Computed values

triclinic WO3 in P1, triclinic, (001) biaxial strain, ε = -1.5% | PBE | V/N: 16.2 Å^3/atom; vs measured: unstrained WO3 (P21/c): volume = 13.24 Å³/atom (diffraction)
trigonal Cu2Li in P-3m1, trigonal | PET-OMAD-S (machine-learned potential) | V/N: 11.8 Å^3/atom
cubic Cd3Y in Fm-3m, cubic | LDA | V/N: 20.9 Å^3/atom; vs measured: volume = 25.45 Å³/atom (diffraction)
HfMoN2 in P-3m1 | PBEsol | V/N: 10.7 Å^3/atom